First-principles data

Compound & Space group & Case & Theory & Result & observed \\
\hline
K2Te & Fm-3m & +1% biaxial strain in the (001) plane & DFT (PBEsol) & volume 44.5 A^3/atom & unstrained K2Te (Fm-3m): volume 46.50 Å³/atom (diffraction) \\
InTi$_{2}$N MAX phase & - & - & DFT (PBEsol) & crystallographic density D$_{x}$ 6.656 g/cm^3; average nearest-neighbor distance 2.297 Å; cell length a 3.052 Å; lattice parameter c 13.89 Å; mean distance between the nitrogen site and the 6 closest atoms 2.078 Å & density 6.54 g/cm³ (hexagonal, X-ray density), a = 3.07, c = 13.97 Å (hexagonal) \\